| formula | space group | system | method | remark | result | lab value |
|---|---|---|---|---|---|---|
| Cs2RbNa3As2 | R-3m, rhombohedral | - | HSE06 | - | volume per atom 40.4 Å³ per atom | - |
| HgZn5S6 | C222, orthorhombic | - | r²SCAN | - | frequency of the lowest Γ-point optical mode (negative values denote imaginary frequencies) 45.97 cm^-1; average lattice thermal conductivity at 300 K 5.070 W/mK; average κ_L at 300 K (isotopically pure) 5.209 W/mK | - |
| RbAgSnCl6 | P312, trigonal | - | LDA | - | calculated bandgap energy 1.80 eV | - |
| K3ZnF6 | P-1 | +3% biaxial strain in the (001) plane, other dimensions held | r²SCAN | - | mean distance to the closest neighbouring atom 2.168 Å; minimum first-shell distance around F 1.948 Å; maximum first-shell bond length around fluorine 1.961 Å | - |
| rock-salt ZrN | Fm-3m | +2.4% uniaxial strain along [001], other dimensions held | HSEsol | - | calculated bandgap energy 0.00 eV | unstrained ZrN (NaCl type, Fm-3m): band gap 0 eV (a metal, no gap) |
| InBP2 | Pmc21 | - | PET-OMAD-S (machine-learned potential) | - | frequency of the lowest Γ-point optical mode (negative values denote imaginary frequencies) 51.32 cm^-1 | - |
| wurtzite InP | P63mc | - | r²SCAN | - | volume per atom 25.8 Å³ per atom | InP (F-43m): volume 25.03 Å³/atom (diffraction) |
| MgLaZn2In | I-4m2, tetragonal | - | PBEsol | - | average DOS within approximately ±0.2 eV of the Fermi level 0.607 states/eV per atom; Voigt–Reuss–Hill shear modulus 38.95 GPa; Young's modulus (Voigt–Reuss–Hill average) 97.28 GPa; elastic tensor component C11 111.9 GPa; elastic tensor component C12 30.42 GPa; elastic tensor component C13 48.99 GPa | - |
| BiAlPAs | R3m, rhombohedral | - | SevenNet-l3i5 (machine-learned potential) | - | volume per atom 28.6 Å³ per atom | - |
| BaSrSn2N4 | I-4, tetragonal | - | r²SCAN | - | relative permittivity ε_r (electronic contribution, averaged over directions) 6.058; static refractive index n(0) averaged over directions 2.461 | - |
| HgO2 | Pa-3, cubic | at 10 GPa | MACE-MPA-0 (machine-learned potential) | - | volume per atom 13.3 Å³ per atom | HgO2 (Pbca) at ambient pressure: volume 14.62 Å³/atom (diffraction) |
| CrAu4 | I4/m, tetragonal | - | PBEsol | not the ground state | average DOS within approximately ±0.2 eV of the Fermi level 0.536 states/eV per atom; spin polarization P close to the Fermi level 37.08 %; maximum site-projected spin moment 3.490 μB | ordered moment 3.2 μB (Au4X structure, for Cr, literature magnetic measurement) |
| TlGa3Al2As6 | P3m1, trigonal | - | PBEsol | - | compression modulus 64 GPa | - |
| Cd2Cu2SiGe | P-6m2 | - | HSE06 | without LO-TO splitting | top zone-centre optical mode 265 cm^-1 | - |
| NaLi2AuI4 | I-42m, tetragonal | - | DD-RSH-CAM | - | calculated direct band gap 4.762 eV | - |
| KLaO2 | P6_3/mmc, hexagonal | - | optPBE-vdW | - | elastic tensor component C33 100.3 GPa; elastic tensor component C44 18.34 GPa; ν_H 0.288; longitudinal sound speed in the polycrystalline material 4.923 km s⁻¹; transverse sound velocity v_t of the polycrystalline aggregate 2.687 km s⁻¹; θ_D^el 334.5 K | - |
| CsRb2ReO4 | I-4, tetragonal | +2.4% biaxial strain in the (001) plane | DD-r2SCANH | - | calculated direct band gap 5.097 eV | - |
| CuNi2InSb | P3m1, trigonal | - | r²SCAN | - | room-temperature resistivity 10.7 uOhm cm | - |
| Mg2PbS3 | P-3m1, trigonal | - | PBEsol | - | volume per atom 20.1 Å³ per atom | - |
| IrPdCuGa | F-43m, cubic | +2% biaxial strain in the (001) plane | rev-vdW-DF2 | - | average DOS within approximately ±0.2 eV of the Fermi level 0.340 states/eV per atom; Fermi-surface average of v_F 5.845 10⁵ m/s; strain energy per atom 6.034 meV/atom; average in-plane stress (tensile positive) 3.513 GPa | - |
| SrLa2Te2F4 | I4/mmm, tetragonal | - | r2SCAN+D3(BJ) | doubtful | relative permittivity ε_r (electronic contribution, averaged over directions) 5.780; static refractive index n(0) averaged over directions 2.404 | - |
| GaAlAsBi | P3m1, trigonal | - | r²SCAN | doubtful; metallic, and in good metals electrons carry most of the heat; the lattice part leaves out scattering by electrons, so may be too high | c-axis component of the lattice thermal conductivity tensor at 300 K 5.100 W/mK | - |
| antiperovskite Y3AlC | - | - | AM05 | - | volume per atom 22.7 Å³ per atom | - |
| PtPdAg4 | Pmmm, orthorhombic | - | EAM (force field) | - | volume per atom 15.8 Å³ per atom | - |